First-principles data

Within PBEsol+D3(BJ), Cu2Se (C2/m) (on the lattice of Cu2Te) is found to have a density of states within about 0.2 eV of the Fermi energy of 0.125 states/eV per atom.

Within LDA, TiP-type HfP is found to have a density of states within about 0.2 eV of the Fermi energy of 0.239 states/eV per atom.

cubic Cu<sub>3</sub>Ge (Pm-3m) was studied in GGA-PBEsol, where its density of states within about 0.2 eV of the Fermi energy equals 0.319 states/eV per atom and its mean Fermi velocity ⟨v<sub>F</sub>⟩ equals 9.690 10⁵ m/s.

MgCu2B2 (I4/mmm) was studied in HISS+SOC, where its density of states within about 0.2 eV of the Fermi energy equals 0.193 states/eV per atom.

Mo2Cr3Fe (R-3m) (at 12 GPa) was studied in HSE, where its density of states within about 0.2 eV of the Fermi energy equals 0.695 states/eV per atom.

Within HISS, RuNiCu (P4mm) (on the lattice of CoNiCu) is found to have a density of states within about 0.2 eV of the Fermi energy of 0.619 states/eV per atom.

Ta3Ir (Pm-3n) was studied in r²SCAN, where its density of states within about 0.2 eV of the Fermi energy equals 0.323 states/eV per atom, its G<sub>VRH</sub> equals 135.1 GPa, its E<sub>Hill</sub> equals 345.6 GPa, its C11 equals 524.1 GPa, its C12 equals 128.3 GPa and its C44 equals 104.2 GPa.

Within HSEsol, hexagonal ZrAuAl (P6<sub>3</sub>/mmc) (+3% [11-20] uniaxial strain) is found to have a density of states within about 0.2 eV of the Fermi energy of 0.607 states/eV per atom, an energy relative to the unstrained structure of 10.38 meV/atom and a stress along the uniaxial loading direction (positive for tension) of 5.079 GPa.

orthorhombic RaAg<sub>2</sub>Cl<sub>6</sub> (Immm) was studied in HSEsol (remark: doubtful: it relaxed to a cell whose proportions differ from the given one's by over 8%), where its density of states within about 0.2 eV of the Fermi energy equals 0.150 states/eV per atom.

Within HSE, orthorhombic Pb<sub>2</sub>MnO<sub>3</sub> (Immm) (remark: not the ground state) is found to have a density of states within about 0.2 eV of the Fermi energy of 0.124 states/eV per atom, a DOS spin polarization near E<sub>F</sub> of 12.57 % and a largest atomic spin magnetic moment of 3.460 Bohr magnetons.

tetragonal Ta<sub>3</sub>Au<sub>2</sub> (I4/mmm) was studied in r²SCAN, where its density of states within about 0.2 eV of the Fermi energy equals 0.584 states/eV per atom.

Within r²SCAN, tetragonal SrIrPdGa<sub>2</sub> (I-4m2) is found to have a density of states within about 0.2 eV of the Fermi energy of 0.456 states/eV per atom, a Drude plasma energy ħω_p averaged over directions of 4.239 eV, a free-carrier plasma energy in the ab plane of 3.732 eV, a Drude plasma frequency for light polarized along c of 5.104 eV, a directionally averaged resistivity–mean free path product of 16.42 10⁻¹⁶ Ω m² and an in-plane ρλ product of 19.28 10⁻¹⁶ Ω m².

Within LDA (VWN), AgGa2Ge5 (Fmmm) is found to have a density of states within about 0.2 eV of the Fermi energy of 0.382 states/eV per atom.

Within GGA-PBEsol, tetragonal FeNiZn<sub>2</sub> (P4/mmm) is found to have a density of states within about 0.2 eV of the Fermi energy of 0.535 states/eV per atom, a mean Fermi velocity ⟨v<sub>F</sub>⟩ of 4.218 10⁵ m/s, a DOS spin polarization near E<sub>F</sub> of -38.99 %, a G<sub>VRH</sub> of 70.42 GPa, an E<sub>Hill</sub> of 184.6 GPa and a C11 of 280.2 GPa.

Within LDA, tetragonal Mg<sub>2</sub>Sc<sub>2</sub>Cu (I4/mmm) (-0.5% [100] uniaxial strain) is found to have a density of states within about 0.2 eV of the Fermi energy of 0.948 states/eV per atom.

Within r2SCAN+SOC, orthorhombic NbTiMo<sub>2</sub> (Imm2) (at the lattice parameters of NbWMo<sub>2</sub>) is found to have a density of states within about 0.2 eV of the Fermi energy of 0.865 states/eV per atom and a mean Fermi velocity ⟨v<sub>F</sub>⟩ of 4.167 10⁵ m/s.

Within r2SCAN+rVV10, orthorhombic Sc<sub>2</sub>NiZn (Amm2) is found to have a density of states within about 0.2 eV of the Fermi energy of 0.784 states/eV per atom and a mean Fermi velocity ⟨v<sub>F</sub>⟩ of 2.711 10⁵ m/s.

hexagonal HfCuSn (P6<sub>3</sub>mc) (-2% [1-100] uniaxial strain) was studied in r²SCAN, where its density of states within about 0.2 eV of the Fermi energy equals 0.366 states/eV per atom, its energy relative to the unstrained structure equals 3.972 meV/atom and its stress along the uniaxial loading direction (positive for tension) equals -3.508 GPa.

orthorhombic TaRh<sub>5</sub> (Cmmm) was studied in r2SCAN+rVV10, where its density of states within about 0.2 eV of the Fermi energy equals 0.737 states/eV per atom.

Within WC, cubic La<sub>3</sub>AlC (Pm-3m) is found to have a density of states within about 0.2 eV of the Fermi energy of 0.795 states/eV per atom.

Within r²SCAN, CaCu2GeSi (I4mm) is found to have a density of states within about 0.2 eV of the Fermi energy of 0.292 states/eV per atom, a Drude plasma energy ħω_p averaged over directions of 5.945 eV, a free-carrier plasma energy in the ab plane of 5.510 eV, a Drude plasma frequency for light polarized along c of 6.731 eV, a directionally averaged resistivity–mean free path product of 12.49 10⁻¹⁶ Ω m² and an in-plane ρλ product of 14.37 10⁻¹⁶ Ω m².

Within WC, Heusler Co2MnGa (Fm-3m) (+2% biaxial strain in the (111) plane) is found to have a density of states within about 0.2 eV of the Fermi energy of 0.626 states/eV per atom, a mean Fermi velocity ⟨v<sub>F</sub>⟩ of 1.861 10⁵ m/s, a DOS spin polarization near E<sub>F</sub> of 66.91 % and a largest atomic spin magnetic moment of 2.679 Bohr magnetons. In experiments on unstrained Co2MnGa (L21, Fm-3m), the ordered moment is 3 μB (for Mn).

Within LDA, IrCoAl2 (Fm-3m) (on the lattice of IrRhAl2) is found to have a density of states within about 0.2 eV of the Fermi energy of 0.484 states/eV per atom, a mean Fermi velocity ⟨v<sub>F</sub>⟩ of 3.318 10⁵ m/s and a largest atomic spin magnetic moment of 0.000 Bohr magnetons.

VCo2Al (Fm-3m) was studied in AM05, where its density of states within about 0.2 eV of the Fermi energy equals 0.618 states/eV per atom, its mean Fermi velocity ⟨v<sub>F</sub>⟩ equals 2.182 10⁵ m/s, its DOS spin polarization near E<sub>F</sub> equals 65.22 % and its largest atomic spin magnetic moment equals 0.874 Bohr magnetons. Measurements on it find an ordered moment of 0.92 μB (for Co).